First-principles data

zinc-blende ZnS (space group F-43m), +1.2% biaxial strain in the (001) plane
functional: Stillinger-Weber (force field)
strain energy per atom: 1.446 meV/atom
average in-plane stress (tensile positive): 0.971 GPa

cubic CsSrCl3 (space group #221), same cell size and shape as CsCdCl3
functional: WC
theoretical VBM–CBM gap: 5.6 eV

half-Heusler HfPtGe
functional: LDA
average electron effective mass: 1.02 m_e

trigonal ordered Ge0.25Si0.75 (space group #156), +1.6% (0001) biaxial strain, out-of-plane dimension fixed
functional: GFN1-xTB (tight binding)
theoretical VBM–CBM gap: 0.4 eV

tetragonal ordered In0.5Ga0.5N (space group #115), (110)-plane biaxial strain: +2%
functional: PBEsol
unit-cell parameter a: 3.331 Å
c lattice constant: 4.882 Å
crystal density: 6.524 g/cc
nearest-neighbor distance averaged over all atoms: 2.026 Å
shortest Ga–X distance (X in the first shell): 1.983 Å
longest Ga–neighbour distance in the first coordination sphere: 1.983 Å

tetragonal TiAlRu2 (space group #123)
functional: MACE-MPA-0 (machine-learned potential)
mean atomic volume: 14 Å³/atom

cubic BAs (space group #216), +2.25% (001) biaxial strain, out-of-plane dimension fixed
functional: PBEsol
nearest-neighbor distance averaged over all atoms: 2.096 Å
shortest B–X distance (X in the first shell): 2.096 Å
longest B–neighbour distance in the first coordination sphere: 2.096 Å

2H-SiC (space group #186), (0001)-plane biaxial strain: +3%
functional: PBEsol on HSE06 bands + spin-orbit coupling
remark: doubtful
mean electron mobility in the plane of strain at room temperature: 769.7 cm2/V·s
hole mobility μh at room temperature (averaged over directions): 480.4 cm2/V·s
average hole mobility in the strained plane at room temperature: 217.7 cm2/V·s
measured: SiC (4H, P63mc): hole mobility = 0.012 m²/(V s) (300 K, undoped); unstrained SiC (4H, P63mc): electron mobility = 950 cm²/(V s) (300 K, drift mobility)

wurtzite CdS, external pressure of 4 GPa
functional: PBEsol
unit-cell parameter a: 4.051 Å
c lattice constant: 6.599 Å
crystal density: 5.118 g/cc
nearest-neighbor distance averaged over all atoms: 2.477 Å
shortest S–X distance (X in the first shell): 2.477 Å
longest S–neighbour distance in the first coordination sphere: 2.482 Å
measured: CdS (hexagonal, P63mc) at ambient pressure: a = 4.137 Å, density = 4.82 g/cm³ (298 K)

antifluorite K2Te
functional: PET-OMAD-S (machine-learned potential)
Hill shear modulus: 6.66 GPa
E_Hill: 17.03 GPa
elastic constant C11: 22.25 GPa
elastic constant C12: 7.98 GPa
elastic constant C44: 6.37 GPa
Poisson's ratio (Voigt–Reuss–Hill average): 0.277

face-centered cubic Ti
functional: r2SCAN
density of electronic states g(E) within roughly 0.2 eV on either side of the Fermi level: 1.559 states/eV per atom
Fermi velocity averaged over the Fermi surface: 3.497 10⁵ m/s
directionally averaged bare plasma frequency: 5.645 eV
direction-averaged ρλ: 5.937 10⁻¹⁶ Ω m²
measured: Ti (P63/mmc): plasma energy = 2.52 eV (Drude fit by eye to infrared optical constants)

tetragonal KLiTe (space group #129), external pressure of 1 GPa
functional: vdW-DF-C09
theoretical VBM–CBM gap: 2.8 eV

NaCl-type LaTe, -4.5% (111) biaxial strain, out-of-plane dimension fixed
functional: MACE-MPA-0 (machine-learned potential)
remark: without LO-TO splitting
ω_max(Γ): 166 cm-1

cubic LiPd2Sn (space group #225)
functional: PBEsol
mean atomic volume: 15 Å³/atom
measured: volume = 15.36 Å³/atom (diffraction)

antifluorite Na2Se (space group Fm-3m)
functional: PBEsol
K0: 26 GPa

TaVC2 (space group R3m)
functional: r2SCAN
density of electronic states g(E) within roughly 0.2 eV on either side of the Fermi level: 0.498 states/eV per atom
Fermi velocity averaged over the Fermi surface: 3.748 10⁵ m/s

antifluorite Li2Te, under uniaxial strain of +1.2% in the [111] direction
functional: PET-MAD-S 1.6 (machine-learned potential)
mean atomic volume: 23 Å³/atom
measured: unstrained Li2Te (Fm-3m): volume = 22.93 Å³/atom (diffraction)

D022 TaAl3
functional: r2SCAN
formation energy per atom: -0.4 eV atom⁻¹
measured: formation enthalpy = -26.1 kcal/mol (298 K)

trigonal TaWC (space group #156)
functional: PET-MAD-S 1.6 (machine-learned potential)
elastic constant C44: 111.5 GPa
Poisson's ratio (Voigt–Reuss–Hill average): 0.307
polycrystalline P-wave velocity: 5.394 km s⁻¹
shear sound speed (polycrystalline): 2.846 km s⁻¹
Debye temperature (elastic): 401.9 K

cubic SrCd (space group #221), strained +3.38% in shear between [001] and [110]
functional: PBEsol
remark: doubtful: the differences between the cells may be largely numerical noise or rounding
directionally averaged bare plasma frequency: 4.869 eV
direction-averaged ρλ: 14.79 10⁻¹⁶ Ω m²

Ti3CN2 (space group I4/mmm)
functional: r2SCAN
(ρλ)_c: 12.86 10⁻¹⁶ Ω m²

orthorhombic HfZrTi2N2 (space group #38)
functional: PBEsol+SOC
theoretical VBM–CBM gap: 0.0 eV

tetragonal GaBAs2 (space group #115), uniaxial [110] strain of -3.6%, laterally clamped
functional: SCAN
theoretical VBM–CBM gap: 0.3 eV

zinc-blende GaAs (space group #216)
functional: PBEsol
K0: 69 GPa
measured: bulk modulus = 75.5 GPa (300 K, adiabatic)